DFT results

SevenNet-0 (machine-learned potential) gives NbZrTi2O8 (I-4m2) a frequency of the lowest Γ-point optical mode (negative values denote imaginary frequencies) of 71.69 cm^-1.
PET-OMat-S (machine-learned potential) predicts that PbSiGe2 (P-4m2) has an isotropic shear modulus μ (Hill approximation) of 24.35 GPa, a VRH-averaged elastic modulus E of 62.57 GPa, an elastic constant C11 of 82.54 GPa, an elastic constant C12 of 29.35 GPa, an elastic constant C13 of 35.82 GPa and an elastic constant C33 of 69.21 GPa.
DFT (PBE) gives double perovskite Ba2FeMoO6 (P = 1.5 GPa) a mean atomic volume of 13.3 Å³ per atom. When Ba2FeMoO6 (Fm-3m) at ambient pressure is measured, the volume is 13.13 Å³/atom (diffraction).
PET-OMAD-S (machine-learned potential) predicts that GeSiN2O (Cm) (+2.4% uniaxial strain along [001], other dimensions held) has a strain-induced change in total energy of 6.068 meV/atom and a uniaxial normal stress (compression negative) of 6.376 GPa.
DFT (PBE) predicts that Li4Br3Cl (Pm-3m) has a mean atomic volume of 20.0 Å³ per atom.
r2SCAN meta-GGA predicts that Ba3ZrTi2O9 (Pmm2) has a longest Zr–X distance (X = first-shell neighbor) of 2.139 Å.
DFT-LDA gives NaInF4 (R-3m) a CBM effective mass of 0.52 m_0.
DFT (PBEsol) predicts that KEuHfNbO6 (P42/mmc) has a net spin moment of 0.69 μB/atom.
SevenNet-0 (machine-learned potential) gives a sheet of ZrNCl (-0.75% uniaxial strain in its plane, at right angles to a shortest lattice vector) (remark: without LO-TO splitting) a highest optical phonon frequency at Γ of 528 cm^-1.
PET-OMAD-S (machine-learned potential) gives an isolated sheet of ZrSe2 an average in-plane Young's modulus of the sheet of 59.97 N/m.
r2SCAN meta-GGA gives In2ScAlN4 (Cm) (+2% uniaxial strain along [100], other dimensions held) a hole eff. mass (directional harmonic avg.) of 1.456 m_0, a strain-induced change in total energy of 3.918 meV/atom and a uniaxial normal stress (compression negative) of 4.771 GPa.
CHGNet 0.3.0+D3(BJ) (machine-learned potential) gives β-V2O5 (remark: doubtful: it relaxed to a cell whose proportions differ from the given one's by over 8%; without LO-TO splitting) a highest optical phonon frequency at Γ of 992 cm^-1. In experiments on V2O5 (P21/m), the highest zone-centre phonon is 1017 cm⁻¹ (powder, Raman spectroscopy).